DFT (r2SCAN) gives Y2Al3Si (Pmm2) a volume of 21.1 Å3/atom.
DFT (r2SCAN) predicts that ScPd6Au5 (Immm) has a volume of 16.2 Å3/atom.
DFT (r2SCAN) gives Ba3Np2N6 (I4/mmm) a volume of 18.7 Å3/atom.
r2SCAN+U predicts that CsTlNpBr6 (P-31c) has a volume of 41.9 Å3/atom.
DFT (r2SCAN) predicts that HfZr2NiCu2In3 (Amm2) has a volume of 18.0 Å3/atom.
r2SCAN+rVV10 gives aleksite (PbBi2Te2S2) a volume of 30.3 Å3/atom.
r2SCAN+rVV10 gives Cs2TlInCl6 (Fm-3m) a volume of 33.1 Å3/atom.
DFT (r2SCAN) predicts that Ti2AgAu (Pmma) has a volume of 16.8 Å3/atom.
DFT (r2SCAN) predicts that YbRh6As4 (P-6m2) has a volume of 15.5 Å3/atom. In experiments on it, the volume is 15.35 Å³/atom (diffraction).
DFT (r2SCAN) predicts that Sr2CuAl (Amm2) has a volume of 31.0 Å3/atom.
DFT (r2SCAN) predicts that La2ZnAl (Pmm2) has a volume of 26.1 Å3/atom.
DFT (r2SCAN) gives Ba2AgIn3Ge4 (P-4m2) a volume of 25.9 Å3/atom.
DFT (r2SCAN) gives YbRuGe (P4/nmm) a volume of 19.8 Å3/atom.
r2SCAN+rVV10 gives Mg5Sb3 (Cm) a volume of 27.5 Å3/atom.
r2SCAN+U gives tricobalt tellurate (Co3TeO6) (C2/c) a volume of 11.3 Å3/atom. Experimentally, Co3TeO6 (C2/c) has a volume of 11.28 Å³/atom (292 K, diffraction).
DFT (r2SCAN) predicts that Hf3Mn2Al (P4/mmm) has a volume of 16.7 Å3/atom.
DFT (r2SCAN) gives LaCo2Cu (R-3m) a volume of 18.3 Å3/atom.
DFT (r2SCAN) gives α-Ca2SiO3(OH)2 a volume of 11.5 Å3/atom. Measurements on it find a volume of 11.61 Å³/atom (diffraction).
r2SCAN+U+rVV10 predicts that MnScCl6 (C2) has a volume of 24.4 Å3/atom.
DFT (r2SCAN) predicts that La4YIn (P21/m) has a volume of 33.4 Å3/atom.
DFT (r2SCAN) gives Ba2Zn3 (Cmce) a volume of 28.2 Å3/atom.
DFT (r2SCAN) gives YCo3GeB (P6/mmm) a volume of 12.4 Å3/atom.
DFT (r2SCAN) gives V2WSi6 (C222) a volume of 12.8 Å3/atom.
DFT (r2SCAN) gives Zr(C2O4)(OH)2 (C2/c) a volume of 10.2 Å3/atom. In the lab, it shows a volume of 10.13 Å³/atom (293 K, diffraction).